Simulation summary

actinium plutonium oxide Ac6PuO12 in R-3 by DFT-r2SCAN => V/N 18.2 A^3/atom
RbLiCoI4 in P21/m by r²SCAN+U+rVV10 => V/N 37.0 A^3/atom
cobalt iridium telluride Co5IrTe12 in C2/m by r²SCAN+rVV10 => V/N 23.4 A^3/atom
PdCr(NH3)4O4 in I41/amd by r²SCAN+rVV10 => V/N 9.1 A^3/atom [experimental value: volume = 9.30 Å³/atom (diffraction)]
FeAsO4 in P6_422 by r²SCAN+U => V/N 17.9 A^3/atom [experimental value: FeAsO4 (P21/c): volume = 12.36 Å³/atom (diffraction)]
silver lead indium fluoride Ag2PbInF8 in P-1 by DFT-r2SCAN => V/N 14.6 A^3/atom
intermetallic La2Pt4InSn3 in P-4m2 by DFT-r2SCAN => V/N 22.7 A^3/atom
ScTi2Ni9 in P4/mmm by DFT-r2SCAN => V/N 11.7 A^3/atom
intermetallic Ba2Pd2Ag in C2/c by DFT-r2SCAN => V/N 26.8 A^3/atom
intermetallic TaRh4Pt2 in P1 by DFT-r2SCAN => V/N 14.6 A^3/atom
cesium lutetium manganese selenide CsLuMnSe3 in Cmcm by r²SCAN+rVV10 => V/N 29.2 A^3/atom
potassium lead plutonium chloride KPbPu2Cl8 in P2/m by r²SCAN+U => V/N 32.7 A^3/atom
intermetallic FeCo3Pt4 in Pmma by DFT-r2SCAN => V/N 13.5 A^3/atom
intermetallic La6NiAg in I4/mmm by DFT-r2SCAN => V/N 31.6 A^3/atom
intermetallic SnBi in Imm2 by r²SCAN+rVV10 => V/N 30.4 A^3/atom
C8H36N4O16P4 in P-1 by r²SCAN+rVV10 => V/N 8.3 A^3/atom [experimental value: volume = 8.66 Å³/atom (296 K, diffraction)]
FeCuSb2 in P-3m1 by DFT-r2SCAN => V/N 19.3 A^3/atom
SnAsTe3 in P2_1/m by r²SCAN+rVV10 => V/N 31.2 A^3/atom
sodium ytterbium manganese oxide NaYbMnO3 in Cmcm by r²SCAN+U => V/N 16.2 A^3/atom
ScTi2Rh3 in P4/mmm by DFT-r2SCAN => V/N 15.4 A^3/atom
intermetallic SrCuZn2Ga in Imm2 by DFT-r2SCAN => V/N 19.4 A^3/atom
LaMg4Zn2 in Cmmm by DFT-r2SCAN => V/N 22.7 A^3/atom
C6H8O4 in P-1 by r²SCAN+rVV10 => V/N 8.6 A^3/atom [experimental value: volume = 9.30 Å³/atom (150 K, diffraction)]
cesium indium neptunium iodide CsIn2NpI6 in R3 by r²SCAN+U => V/N 51.1 A^3/atom